Calculated properties

Crystal, Space group, Case, Theory, Remark, Result, expt.
HfSiTe, P4/nmm, -, PBE+D3(BJ), -, density of states within about 0.4 eV of the Fermi level 0.197 states/eV per atom, -
rhombohedral CuGaTi2O6, "R3, rhombohedral", "gallium-site tin, 1 of 4 replaced", SevenNet-0 (machine-learned potential), -, substitution energy 1.3 eV, -
orthorhombic InGaPAs, "Pmm2, orthorhombic", -, HSE06, -, theoretical band gap 1.2 eV, -
trigonal CoNi2Al3, "P-3m1, trigonal", "aluminum-site zinc (next to 2 Co and 6 Ni), 1 of 18 replaced", PBEsol, -, lattice constant a 4.029 Å; lattice constant c 4.942 Å; mean distance from the doped site to its 8 nearest neighbours 2.493 Å; change in volume per atom -0.084 %, -
monoclinic La3LuO6, "Cm, monoclinic", "neutral vacancy on the lanthanum sublattice (site 3 of 3), supercell size: 30 atoms", r2SCAN, -, net spin moment of the cell 3 μB; largest spin moment on one atom 0.411 μB, -
monoclinic RbK5F6, "C2/m, monoclinic", -, PET-MAD-S 1.6+D3(BJ) (machine-learned potential), -, volume 19 Å³/atom, -
HfZrC2, P4/mmm, -, PBE, -, volume 13 Å³/atom, -
tetragonal Sr2HfRuO6, "I4/m, tetragonal", -, PW91, -, density of states within about 0.4 eV of the Fermi level 0.286 states/eV per atom; spin polarisation near the Fermi level -74.88 %; largest spin moment on one atom 1.364 μB, -
orthorhombic dicobalt silicide, -, -, LDA, -, density of states within about 0.4 eV of the Fermi level 0.995 states/eV per atom; spin polarisation near the Fermi level -15.85 %; largest spin moment on one atom 0.495 μB, -
monoclinic Mg3Zn2O5(100), "C2/m, monoclinic", slab thickness = 17.1 Å, LDA, -, ionization energy 4.3 eV, -
orthorhombic NbMo3S8, "Pmm2, orthorhombic", -, LDA, doubtful, density of states within about 0.4 eV of the Fermi level 0.239 states/eV per atom, -
tetragonal Hf3Ge2, "P4/mbm, tetragonal", -, rVV10, -, theoretical band gap 0.0 eV, "band gap 0 eV (metallic, no gap)"